DFT results

GaAs [I-4m2], Si substituting for Ga, under +3% of biaxial strain in the (001) plane, 1 in 16 by DFT (PBEsol) -> cell length a 4.127 Å, unit-cell parameter c 5.481 Å, mean distance between the dopant and its 4 nearest neighbours 2.421 Å, relative variation of the volume per atom -0.291 %
rhombohedral Al₂O₃ [No. 160], ε_biaxial = -2%, strain plane (0001) by DFT (PBE) -> cell length a 2.980 Å, unit-cell parameter c 17.65 Å
Co, (001) surface slab, thickness ≈ 9 Å by DFT (PBEsol) -> cell length a 2.458 Å, mean nearest-neighbour (NN) spacing 2.415 Å
tetragonal In₂AsSb [No. 115] by DFT (PBE) -> cell length a 4.539 Å, unit-cell parameter c 6.410 Å
tetragonal MgPd₅P [No. 123] by DFT (PBEsol) -> cell length a 3.887 Å, unit-cell parameter c 6.856 Å
TaNbRu2 [P4/mmm], W substituting for Ta, under -0.8% of biaxial strain in the (001) plane, 12.5% W by DFT (PBEsol) -> cell length a 3.007 Å, unit-cell parameter c 6.844 Å, mean distance between the dopant and its 8 nearest neighbours 2.643 Å, relative variation of the volume per atom 0.090 %
SnSi4C5 [P3m1], Ge substituting for Si (site 3 of 4), 1 in 12 by DFT (PBEsol) -> cell length a 3.185 Å, unit-cell parameter c 13.10 Å, mean distance between the dopant and its 4 nearest neighbours 1.996 Å, relative variation of the volume per atom 0.912 %
trigonal MgZnO₂ [No. 156] by DFT (PBEsol) -> cell length a 3.265 Å, unit-cell parameter c 5.124 Å
trigonal GaAlNP [No. 156], Sn atom occupying a Ga lattice site (next to 4 N), 1 out of 8 by DFT (PBEsol) -> cell length a 3.556 Å, unit-cell parameter c 11.64 Å, mean distance between the dopant and its 4 nearest neighbours 2.196 Å, relative variation of the volume per atom 2.639 %
tetragonal HfZrO₄ [No. 115] by r2SCAN meta-GGA -> cell length a 3.582 Å, unit-cell parameter c 5.200 Å
triclinic O₃I [No. 2] by PBE+D3(BJ) -> cell length a 5.105 Å, b-axis lattice constant 6.796 Å, unit-cell parameter c 6.846 Å, mass density 5.182 g/cm3, mean nearest-neighbour (NN) spacing 1.868 Å, mean spacing of neighbouring layers 4.871 Å; vs measured: a = 5.006, b = 6.741, c = 6.795 Å (on the paper's own axes)
monoclinic Sc₄InN₅ [No. 12] by DFT (PBEsol) -> cell length a 10.55 Å, b-axis lattice constant 3.197 Å, unit-cell parameter c 7.801 Å, mass density 5.278 g/cm3, mean nearest-neighbour (NN) spacing 2.212 Å, lattice angle β of the conventional cell 119.3 deg
orthorhombic Ag₂O [No. 67], N atom occupying an O lattice site, doped with 12.5% nitrogen and biaxially strained by +1.6% in the (110) plane by DFT (PBEsol) -> cell length a 6.364 Å, b-axis lattice constant 6.758 Å, unit-cell parameter c 4.779 Å, mean distance between the dopant and its 4 nearest neighbours 1.978 Å, relative variation of the volume per atom -1.036 %
TaN [P-62m], Nb substituting for Ta (3-fold site), 1 in 18 by DFT (PBEsol) -> cell length a 5.185 Å, unit-cell parameter c 2.897 Å, mean distance between the dopant and its 3 nearest neighbours 2.046 Å, relative variation of the volume per atom -0.018 %
tetragonal Ba₃SiO₅ [No. 140] by DFT (PBEsol) -> cell length a 7.221 Å, unit-cell parameter c 11.22 Å, mass density 5.907 g/cm3, mean nearest-neighbour (NN) spacing 2.109 Å, mean nearest-neighbour (NN) distance of silicon for a coordination number of 4 1.648 Å; vs measured: a = 7.302, c = 11.218 Å (diffraction)
monoclinic Sc₅InN₆ [No. 12] by DFT (PBEsol) -> cell length a 16.48 Å, b-axis lattice constant 3.188 Å, unit-cell parameter c 5.508 Å
monoclinic MgCd₃Zn₄O₈ [No. 8] by DFT (PBEsol) -> cell length a 11.85 Å, b-axis lattice constant 6.705 Å, unit-cell parameter c 5.329 Å, lattice angle β of the conventional cell 90.46 deg
rhombohedral KYS₂ [No. 166], As atom occupying a S lattice site, As doping level: 12.5% by DFT (PBE) -> cell length a 4.062 Å, unit-cell parameter c 22.44 Å, mean distance between the dopant and its 3 nearest neighbours 2.900 Å, relative variation of the volume per atom 2.078 %
BaSi6N8 [Imm2] by DFT (PBE) -> cell length a 8.018 Å, b-axis lattice constant 9.440 Å, unit-cell parameter c 4.886 Å; vs measured: a = 7.932, b = 9.344, c = 4.836 Å (powder X-ray diffraction, on the paper's own axes)
orthorhombic CoB [No. 62], Mn atom occupying a Co lattice site, 1 out of 16 by DFT (PBEsol) -> cell length a 5.114 Å, b-axis lattice constant 3.037 Å, unit-cell parameter c 3.892 Å, mean distance between the dopant and its 7 nearest neighbours 2.106 Å, relative variation of the volume per atom 0.523 %
CoFe [P-3m1], Ni substituting for Co, under +1.5% of biaxial strain in the (0001) plane, 5.56% Ni by DFT (PBEsol) (remark: not the ground state; doubtful) -> cell length a 2.485 Å, mean distance between the dopant and its 12 nearest neighbours 2.458 Å
monoclinic ZrTiSi₂O₈ [No. 6] by DFT (PBEsol) -> cell length a 5.068 Å, b-axis lattice constant 5.771 Å, unit-cell parameter c 7.729 Å, lattice angle β of the conventional cell 90.22 deg
trigonal Ga₆N₅P [No. 156], C atom occupying a N lattice site (site 2 of 5), 1 out of 15 by r2SCAN meta-GGA -> cell length a 3.272 Å, unit-cell parameter c 16.40 Å, mean distance between the dopant and its 4 nearest neighbours 1.953 Å, relative variation of the volume per atom -0.073 %
monoclinic SnGe₄STe₄ [No. 8] by rVV10 -> cell length a 7.359 Å, b-axis lattice constant 4.248 Å, unit-cell parameter c 18.57 Å
monoclinic Mg₃Zn₅O₈ [No. 6], N atom occupying an O lattice site (site 2 of 8), 1 out of 16 by DFT (PBEsol) -> cell length a 7.618 Å, b-axis lattice constant 3.254 Å, unit-cell parameter c 7.673 Å, mean distance between the dopant and its 4 nearest neighbours 1.944 Å, relative variation of the volume per atom -0.085 %
rhombohedral Sb₂Se₂Te [No. 160] by PBE+D3(BJ) -> cell length a 4.107 Å, unit-cell parameter c 28.60 Å; vs measured: a = 4.112, c = 29.495 Å (diffraction)
α-SnO, Sb atom occupying a Sn lattice site, Sb doping level: 12.5% by r2SCAN+D3(BJ) -> cell length a 3.777 Å, unit-cell parameter c 4.639 Å, mean distance between the dopant and its 4 nearest neighbours 2.108 Å, relative variation of the volume per atom -3.926 %
trigonal LaYO₃ [No. 164] by DFT (PBE) -> cell length a 3.815 Å, unit-cell parameter c 12.02 Å
cubic In₄CN₃ [No. 221] by DFT (PBEsol) -> cell length a 4.679 Å
monoclinic TaPO₅ [No. 15], As atom occupying a P lattice site, 1 out of 4 by r2SCAN meta-GGA -> cell length a 7.516 Å, b-axis lattice constant 7.424 Å, unit-cell parameter c 7.446 Å, mean distance between the dopant and its 4 nearest neighbours 1.682 Å, relative variation of the volume per atom 1.833 %
orthorhombic W₂MoGe₂Si₄ [No. 44] by DFT (PBE) -> cell length a 3.264 Å, b-axis lattice constant 9.799 Å, unit-cell parameter c 8.005 Å
monoclinic Ge₂BiSbTe₅ [No. 8] by DFT (PBEsol) -> cell length a 13.47 Å, b-axis lattice constant 6.036 Å, unit-cell parameter c 9.486 Å